r²SCAN predicts that post-perovskite NaIrO$_{3}$ has a net magnetization of 0.00 μ_B/atom.

r²SCAN gives Y$_{5}$Si$_{2}$Sb$_{2}$ [Cmce] a net magnetization of 0.00 μ_B/atom.

r²SCAN gives Fe$_{4}$Ni [R$\bar{3}$m] a net magnetization of 2.42 μ_B/atom. Experimentally, Fe0.8Ni0.2 (alloy) has a saturation moment per atom of 2.22 μB.

HSE06 predicts that MgInGaO$_{4}$ [R3m] has a net magnetization of 0.00 μ_B/atom.

r2SCAN+U predicts that Ca8La8Mn7Fe8SiO48 [P1] has a net magnetization of 0.76 μ_B/atom.

r2SCAN+rVV10 predicts that KNaSe [P4/nmm] has a net magnetization of 0.00 μ_B/atom.

r²SCAN predicts that Mg$_{2}$HgZnTe$_{4}$ [I$\bar{4}$2m] has a net magnetization of 0.00 μ_B/atom.

r2SCAN+rVV10 predicts that SnGeO$_{3}$ [R$\bar{3}$] has a net magnetization of 0.00 μ_B/atom.

r²SCAN predicts that LaPt$_{6}$Ga$_{4}$ [P$\bar{6}$m2] has a net magnetization of 0.00 μ_B/atom.

r²SCAN predicts that Nb$_{2}$Pd [Fmmm] has a net magnetization of 0.00 μ_B/atom.

optB86b-vdW predicts that Bi$_{3}$InS$_{6}$ [R3m] has a net magnetization of 0.00 μ_B/atom.

r²SCAN predicts that Sc$_{2}$MgN [R$\bar{3}$m] has a net magnetization of 0.00 μ_B/atom.

PBEsol predicts that Ti$_{6}$ZnSb [Pm$\bar{3}$] has a net magnetization of 0.00 μ_B/atom.

r2SCAN+rVV10 gives Ba5P2O2 [Ima2] a net magnetization of 0.00 μ_B/atom.

r2SCANh gives HgZn$_{15}$Ta$_{8}$N$_{24}$ [P1] a net magnetization of 0.00 μ_B/atom.

r2SCAN+rVV10 gives chromium silicon telluride (CrSiTe$_{3}$) [R$\bar{3}$] a net magnetization of 0.60 μ_B/atom. In the lab, it shows a saturation moment per atom of 0.56 μB (single crystal, 2 K, vibrating sample magnetometry).

r²SCAN predicts that Sm$_{2}$Pd$_{5}$Cu$_{5}$ [Pmmm] (remark: 4f moments left out) has a net magnetization of 0.00 μ_B/atom.

r2SCAN+U predicts that Li24CaMn3Cl32 [I4/mmm] (remark: the magnetic order is undecided) has a net magnetization of 0.08 μ_B/atom.

r²SCAN predicts that YTi7Nb8C16 [P-1] has a net magnetization of 0.00 μ_B/atom.

r²SCAN predicts that HfPtZn$_{2}$ [Fm$\bar{3}$m] has a net magnetization of 0.00 μ_B/atom.

r²SCAN predicts that LuYO$_{2}$(O$_{2}$) [Cm] has a net magnetization of 0.00 μ_B/atom.

r²SCAN predicts that AuPN$_{2}$ [I$\bar{4}$2d] has a net magnetization of 0.00 μ_B/atom.

r2SCAN+rVV10 gives PbGa2I6 [R3] a net magnetization of 0.00 μ_B/atom.

r²SCAN gives tetragonal germanium dioxide a net magnetization of 0.00 μ_B/atom.

r2SCAN+rVV10 predicts that Pb15RhTe24 [P1] has a net magnetization of 0.00 μ_B/atom.

r2SCANh predicts that Ba$_{3}$GeO$_{5}$ [I4/mcm] has a net magnetization of 0.00 μ_B/atom.

HSE06 gives AgZn2BO4 [Pmn21] a net magnetization of 0.00 μ_B/atom.

r2SCAN+rVV10 predicts that HfMoSb$_{4}$ [Cm] has a net magnetization of 0.00 μ_B/atom.

r²SCAN predicts that CeNiGa2 [Cmmm] (remark: the magnetic order is undecided) has a net magnetization of 0.00 μ_B/atom.

LDA predicts that TiGe [Pnma] has a net magnetization of 0.00 μ_B/atom.

r²SCAN predicts that Cu2MgSnS4 [I-42m] has a net magnetization of 0.00 μ_B/atom.

r2SCAN+rVV10 predicts that NiB31N32 [C2] has a net magnetization of 0.00 μ_B/atom.